Simulation summary

compound, space group, system, functional, remark, result, expt.
hexagonal NiPd, P-6m2, periodic 3/3 multilayer, GGA-PBE, -, formation enthalpy 0.09 eV/atom, -
CaF2-type nickel disilicide, -, -, GGA-PBE, -, unit-cell parameter a 5.445 angstrom; mass density 4.726 g/cm³; ⟨dNN⟩ 2.358 angstrom; average distance from Ni to its 8 nearest neighbors 2.358 angstrom, "a = 5.407 Å (bulk), density 4.83 g/cm³ (cubic, 298 K)"
ordered GaSe0.5S0.5, -, "2D slab, 180°-twisted bilayer, Se-on-Ga stacking", PBE+D3(BJ), doubtful, conduction band minimum below the vacuum level 4.28 eV, -
NbWSeSTe2, P3m1, 2 + 2 superlattice, PBE+D3(BJ), -, formation enthalpy -0.53 eV/atom, -
SnSb2Se2Te2, -, 2D slab, PBE+D3(BJ), -, formation enthalpy -0.18 eV/atom, -
Bi2Te3, -, "sheet, two layers, parallel, Te over a deeper Te", SevenNet-0+D3(BJ) (machine-learned potential), -, interlayer binding energy Eb of the two sheets 0.409 J m⁻², -
C15 ZrFe2, Fd-3m, -, LDA (VWN), -, magnetization M 0.91 μ_B/atom, "saturation moment per atom 1.047 μB (4.2 K, saturation magnetization)"
HfZrSe2Te2, C2/m, 2 + 2 superlattice, r²SCAN+D3(BJ)-ATM, doubtful: it includes the strain energy of another functional's geometry, formation enthalpy -1.27 eV/atom, -
WTe2 (tungsten ditelluride), -, "2D slab, 180°-twisted bilayer, Te-on-W stacking", rev-vdW-DF2, -, unit-cell parameter a 3.535 angstrom; ⟨dNN⟩ 2.735 angstrom; thickness between the outermost atoms 10.70 angstrom; interlayer separation d (center to center) 7.053 angstrom, -
orthorhombic ordered TaSi0.5Ge0.5, Pmm2, -, GGA-PBEsol, -, DOS within ~0.4 eV of EF 0.404 states/eV per atom, -
orthorhombic AgCu3Ni2AlSn, Pmm2, periodic 2/2 multilayer, SevenNet-l3i5 (machine-learned potential), -, mean atomic volume 13.8 Å³ per atom, -
3R-molybdenum diselenide, -, -, PBE+D3(BJ), -, maximum zone-centre phonon frequency ω_max of the modelled cell 346.1 1/cm, -
D019 Ti3Ga, P63/mmc, -, GGA-PBE, -, theoretical band-gap energy 0.00 eV, -
orthorhombic Ta3Nb3C2N4, Pmm2, periodic 2/2 multilayer, LDA, -, formation enthalpy -1.33 eV/atom, -
orthorhombic Ti4Al2BiSb, Pmmm, periodic 1/1 multilayer, SCAN, -, DOS within ~0.4 eV of EF 0.722 states/eV per atom, -
zinc-blende Si0.5Ge0.5, -, periodic 1/1 multilayer, GGA-PBE, -, incompressibility 75 GPa, -
TaSnS2, P63/mmc, -, GGA-PBEsol, -, unit-cell parameter a 3.288 angstrom; c 17.40 angstrom; mass density 7.416 g/cm³; ⟨dNN⟩ 2.540 angstrom; average distance from Sn to its 2 nearest neighbors 2.791 angstrom, "a = 3.307, c = 17.44 Å (neutron powder diffraction), density 7.31 g/cm³ (density from cell, neutron powder diffraction)"
BiSbSe3, -, "2D slab, 180°-twisted bilayer, Se-on-Bi stacking", r²SCAN, doubtful: it includes the strain energy of another functional's geometry, interlayer binding energy Eb of the two sheets 0.031 J m⁻², -
triclinic HfZrTi2Si4, P-1, periodic 2/2 multilayer, r²SCAN, -, formation enthalpy -0.83 eV/atom, -
orthorhombic Y2HfTiC8, Pmmm, periodic 1/1 multilayer, GGA-PBE, -, DOS within ~0.4 eV of EF 0.227 states/eV per atom, -
AsSbSe2Te, -, 2D slab, HSE03, -, theoretical direct band gap 1.153 eV, -
monoclinic ordered Sn0.25Ge0.75Te, Cm, -, GGA-PBEsol, -, unit-cell parameter a 7.462 angstrom; b 4.227 angstrom; c 14.15 angstrom; mass density 6.415 g/cm³; ⟨dNN⟩ 2.864 angstrom; conventional unit cell angle β 100.8 °, -
orthorhombic MoGeSi, Cmcm, -, LDA, -, mean atomic volume 13.9 Å³ per atom, -
SnS2, -, "sheet, two layers, turned 180°, S over a deeper S", r²SCAN, -, IP 7.03 eV, -